SnIn2Ni3 (P6/mmm, No. 191) was studied in PBEsol, where its bulk modulus K equals 124 GPa. Rh3IrCr4 (I4/mmm, No. 139) was studied in PET-OMat-S (machine-learned potential), where its bulk modulus K equals 169 GPa. Na3Fr2I2Br3 (C2/m, No. 12) was studied in PBEsol, where its bulk modulus K equals 14 GPa. Al2Cu3Ti (P4/mmm, No. 123) was studied in HSE06, where its bulk modulus K equals 126 GPa. Within MACE-MPA-0 (machine-learned potential), Y4N2O3 (C2/m, No. 12) is found to have a bulk modulus K of 109 GPa. Experiment gives MgTiO3 (R-3) a bulk modulus of 161 GPa (single crystal, high-pressure single-crystal X-ray diffraction). lithium niobate-type magnesium metatitanate was studied in PBEsol, where its bulk modulus K equals 171 GPa. Within PBEsol, Mg3HgSe4 (P-43m) is found to have a bulk modulus K of 48 GPa. Within r²SCAN, PtV3N (Pm-3m, No. 221) is found to have a bulk modulus K of 268 GPa. In experiments on PbO2 (III), the bulk modulus is 223 GPa. Within PBEsol, lead(IV) oxide (I4_1/amd, No. 141) is found to have a bulk modulus K of 105 GPa. Pt3PdHf4Ge4 (P-43m, No. 215) was studied in PET-MAD-S 1.6 (machine-learned potential), where its bulk modulus K equals 151 GPa. Pd2YLa (Amm2, No. 38) was studied in PBEsol, where its bulk modulus K equals 83 GPa. Cd2Ag2Ba2S5 (C2/m, No. 12) was studied in PBEsol, where its bulk modulus K equals 46 GPa. Within HSE06, Ca2Ag3Au (R-3m) is found to have a bulk modulus K of 58 GPa. Sn2CuBeAs4 (I-42m, No. 121) was studied in MACE-MPA-0 (machine-learned potential), where its bulk modulus K equals 62 GPa. ZrHf3O (Pm-3m, No. 221) was studied in HSE06, where its bulk modulus K equals 139 GPa. MoW2TaP4 (Amm2, No. 38) was studied in PET-MAD-S 1.6 (machine-learned potential), where its bulk modulus K equals 212 GPa. GaNbO4 (P2/c) was studied in PET-MAD-S 1.6 (machine-learned potential), where its bulk modulus K equals 203 GPa. Within HISS, Ga2Ag3Ca (Cmmm, No. 65) is found to have a bulk modulus K of 69 GPa. LaZn2Al2 (P4/mmm) was studied in MACE-MPA-0 (machine-learned potential), where its bulk modulus K equals 65 GPa. Within MACE-MPA-0 (machine-learned potential), AlSc5Sb6 (R3, No. 146) is found to have a bulk modulus K of 51 GPa. Fe2Pt3Ni (C2/m) was studied in PET-OMat-S (machine-learned potential), where its bulk modulus K equals 228 GPa. Pb2Na2Se3 (C2/m, No. 12) was studied in PET-OMat-S (machine-learned potential), where its bulk modulus K equals 21 GPa. Within AM05, Sn4CuNi (P4/mmm, No. 123) is found to have a bulk modulus K of 93 GPa. VZrS3Se (P3m1, No. 156) was studied in rVV10, where its bulk modulus K equals 39 GPa.